Calculated properties

Experiment gives Sr2CuInO3S (P4/nmm) a band gap of 2.29 eV (powder, diffuse reflectance). We ran GW (G0W0@r²SCAN) on Sr2CuInO3S (P4/nmm) and found that its theoretical bandgap is 2.35 eV.
Experimentally, Zn2SiO4 (willemite, R-3) has a band gap of 5.4 eV. When Zn2SiO4-II is calculated with GW (G0W0@r²SCAN), the theoretical bandgap is 5.85 eV.
When Cu2HgSiSe2S2 (C2) is calculated with GW (G0W0@r²SCAN), the theoretical bandgap is 1.13 eV.
We ran r²SCAN on Ce3Cu3Sb4 (I-43d) and found that its theoretical bandgap is 0.32 eV.
When CoP2 (P21/c) is measured, the band gap is 0.34 eV (powder, temperature dependence of resistivity). We ran GW (G0W0@r²SCAN) on CoP2 (P2_1/c) and found that its theoretical bandgap is 0.80 eV.
Experimentally, Ag8SnSe6 (Pmn21) has a band gap of 0.8 eV (powder, optical absorption). When orthorhombic Ag8SnSe6 (at the r²SCAN equilibrium geometry) is calculated with G0W0@r²SCAN (remark: it relaxed far from the starting structure), the theoretical bandgap is 0.90 eV.
We ran evGW0 on Ba2V4Te3O18 (C2/c) (at the r²SCAN equilibrium geometry) and found that its theoretical bandgap is 5.17 eV.
When CeCoH5 (Cmcm) is calculated with HSE06, the theoretical bandgap is 1.38 eV.
In the lab, FeTe2 (Pnnm) shows a band gap of 0.35 eV (electrical transport). When marcasite FeTe2 (Pnnm) (on the r2SCAN structure) is calculated with G0W0@r²SCAN, the theoretical bandgap is 0.63 eV.
When La3NbN4 (Pmn2_1) is calculated with r²SCAN, the theoretical bandgap is 0.06 eV.
When Cs2RbZnF6 (Fm-3m) is calculated with HSE06, the theoretical bandgap is 0.83 eV.
We ran HSE06 on Na4NiCo3O8 (R-3m) and found that its theoretical bandgap is 0.74 eV.